Computed values

DFT (PBEsol) predicts that CsYbF₃ in Pm3̄m, no. 221 has a volume per atom of 17.1 Å3/atom.
r2SCAN+rVV10 predicts that InAl₅N₅Sb in P3m1, no. 156 has a volume per atom of 13.4 Å3/atom.
rev-vdW-DF2 gives zinc gallium sulfide (ZnGa₂S₄) in P3̄m1, no. 164 (at 2 GPa) a volume per atom of 19.6 Å3/atom.
SCAN gives post-perovskite magnesium metasilicate a volume per atom of 8.1 Å3/atom. Experiment gives MgSiO3 (Pbca) a volume of 10.40 Å³/atom (diffraction).
SevenNet-l3i5 (machine-learned potential) predicts that CuAg₅ in Cmmm, no. 65 (+3% biaxial strain in the (001) plane) has a volume per atom of 17.3 Å3/atom.
DFT (r2SCAN) gives Y₂V₂O₇ in Fd3̄m, no. 227 (+1.5% biaxial strain in the (111) plane) a volume per atom of 11.6 Å3/atom.
r2SCAN+SOC gives Ta₂Ir₅RuSi₄ in I4/mmm, no. 139 a volume per atom of 13.8 Å3/atom.
DFT (r2SCAN) predicts that In2NP in R3m (at 8 GPa) has a volume per atom of 18.9 Å3/atom.
MACE-MPA-0 (machine-learned potential) predicts that Hg₃Zn₅S₆Se₂ in P3m1, no. 156 (-1.6% biaxial strain in the (0001) plane) has a volume per atom of 22.9 Å3/atom.
DFT (PBEsol) predicts that PdSn₄ in Ccce, no. 68 has a volume per atom of 23.6 Å3/atom. Experiment gives it a volume of 23.55 Å³/atom (diffraction).
MACE-MPA-0 (machine-learned potential) predicts that Nb2IrGe2 in P4/mbm has a volume per atom of 16.1 Å3/atom.
DFT (r2SCAN) predicts that Al₄B₃P₃As₄ in R3m, no. 160 (+0.75% uniaxial strain along [0001]) has a volume per atom of 18.1 Å3/atom.
DFT (r2SCAN) gives HfZrTi₂Si₈ in Pm, no. 6 (-0.8% biaxial strain in the (100) plane) a volume per atom of 15.2 Å3/atom.
GAM predicts that rock-salt thallium monochloride in Fm3̄m, no. 225 (+2% biaxial strain in the (110) plane) has a volume per atom of 36.9 Å3/atom. In the lab, unstrained TlCl (Pm-3m) shows a volume of 29.68 Å³/atom (diffraction).
TM gives Tl₂CdTiS₄ in I4̄2m, no. 121 a volume per atom of 24.0 Å3/atom.
MACE-MPA-0 (machine-learned potential) gives MnFeCo₃Pt₃ in P4mm, no. 99 a volume per atom of 13.4 Å3/atom.
rVV10 gives n-decane (C₁₀H₂₂) (at 2 GPa) a volume per atom of 6.5 Å3/atom. When C10H22 (P-1) at ambient pressure is measured, the volume is 7.93 Å³/atom (150 K, diffraction).
mBEEF gives Nb₆AlSn in Pm3̄, no. 200 a volume per atom of 17.6 Å3/atom.
SevenNet-l3i5 (machine-learned potential) predicts that VSiP in P4/nmm, no. 129 has a volume per atom of 13.7 Å3/atom.
DFT (PBEsol) gives PbMoF6 in P312 (-3% uniaxial strain along [0001]) a volume per atom of 16.9 Å3/atom.
PET-OMat-S (machine-learned potential) gives tin monocarbide (SnC) in P3m1, no. 156 a volume per atom of 16.4 Å3/atom.
PET-OMat-S (machine-learned potential) predicts that Sc₃VRu₄ in R3̄m, no. 166 (-1.5% biaxial strain in the (0001) plane) has a volume per atom of 15.5 Å3/atom.
DFT (r2SCAN) predicts that TaVO₄ in Pmc2₁, no. 26 has a volume per atom of 12.2 Å3/atom.
SevenNet-0 (machine-learned potential) predicts that Nb₂Pd₃Pt₃ in Pmmm, no. 47 has a volume per atom of 15.9 Å3/atom.